Computed values

Q: What does HSE06@PBE give for a 2D form of Ga<sub>2</sub>TeSe (R3m, No. 160) (1-layer slab)?
A: The calculated energy gap is 1.93 eV.
When GaTe0.5Se0.5 (alloy, monoclinic, C2/m) is measured, the band gap is 1.8 eV (nanostructure, photoluminescence).

Task: estimate the r²SCAN result for a sheet of GeSe.
Answer: calculated energy gap 1.32 eV

Task: estimate the PBEsol result for PdRuSi<sub>4</sub> (R-3m, No. 166).
Answer: calculated energy gap 0.00 eV

Q: What does PBEsol give for a slab model of the (110) surface of ZnMgO<sub>2</sub> (~8 Å slab cut parallel to {100} of the cubic parent structure, with Hg occupying the outermost Zn sites)?
A: The calculated energy gap is 0.00 eV.

Q: What does PBE0@PBE give for ZnMg<sub>2</sub>O<sub>3</sub>(010) surface (Immm, No. 71) (film thickness 6.4 Å)?
A: The calculated energy gap is 4.74 eV.

Q: What does RPBE give for hcp rhodium(10-11) surface (film thickness 8.2 Å)?
A: The calculated energy gap is 0.00 eV.
As measured, bulk Rh (phase not stated) has a band gap of 0 eV (a metal, no gap).

Task: estimate the PBE result for bcc iron(001) surface (film thickness 21.2 Å).
Answer: calculated energy gap 0.00 eV
When bulk Fe (Im-3m) is measured, the band gap is 0 eV (a metal, no gap).

Q: What does PBE give for SnGeO<sub>4</sub>(010) surface (Cmmm, No. 65) (film thickness 13.1 Å)?
A: The calculated energy gap is 0.86 eV.

Task: estimate the HSE06 result for the (11-20) surface of Al2AsSb (P3m1) (10.4 Å film).
Answer: calculated energy gap 1.71 eV

Task: estimate the LDA result for CoPt3Ni2 (P4/mmm).
Answer: calculated energy gap 0.00 eV

Q: What does LDA give for PtNiSi (P-62m, No. 189)?
A: The calculated energy gap is 0.00 eV.
Experiment gives it a band gap of 0 eV (metallic, no gap).

Task: estimate the WC result for TaTi2Ge2Si4 (P2).
Answer: calculated energy gap 0.00 eV

Q: What does r²SCAN+rVV10 give for W<sub>2</sub>KRbO<sub>6</sub> (Fm-3m, No. 225)?
A: The calculated energy gap is 0.00 eV.

Q: What does LDA give for MoW<sub>2</sub>Si<sub>6</sub>(001) surface (Immm, No. 71) (film thickness 14.5 Å)?
A: The calculated energy gap is 0.00 eV.

Q: What does r²SCAN give for a slab model of the (110) surface of SnZrS<sub>4</sub> (≈8-Å-thick layer, film plane {100} in the underlying cubic frame)?
A: The calculated energy gap is 1.18 eV.

Task: estimate the PBEsol result for GaInO<sub>3</sub>(0001) surface (R-3, No. 148) (film thickness 14.1 Å).
Answer: calculated energy gap 1.76 eV
Experimentally, bulk GaInO3 (β-Ga2O3 type, C2/m) has a band gap of 3.3 eV (approximate).

Task: estimate the HSE06@PBE result for CdBaSbF(100) surface (P4/nmm, No. 129) (film thickness 7.0 Å).
Answer: calculated energy gap 0.92 eV

Task: estimate the HSE06 result for orthorhombic barium cerate(001) surface (Pnma, No. 62) (film thickness 12.4 Å).
Answer: calculated energy gap 4.05 eV
As measured, bulk BaCeO3 (Pnma) has an optical gap of 4.1 eV (at an unstated temperature, by optical absorption spectroscopy).

Task: estimate the r²SCAN result for beta-cesium chromium trichloride (remark: not the ground state).
Answer: calculated energy gap 0.79 eV

Q: What does mBJ give for V4Co4Sn3Si (P-43m)?
A: The calculated energy gap is 0.78 eV.

Task: estimate the r²SCAN result for cotunnite-type calcium hydride(010) surface (film thickness 5.4 Å).
Answer: calculated energy gap 3.90 eV

Q: What does LDA give for MoW<sub>2</sub>(001) surface (I4/mmm, No. 139) (film thickness 18.9 Å)?
A: The calculated energy gap is 0.00 eV.

Task: estimate the PBE result for the (110) face of Ge (germanium) (Ia-3, No. 206) (H-capped slab of thickness 5.0 Å).
Answer: calculated energy gap 1.32 eV

Q: What does PBE give for GaInSbAs(11-20) surface (P3m1, No. 156) (film thickness 4.4 Å)?
A: The calculated energy gap is 1.57 eV.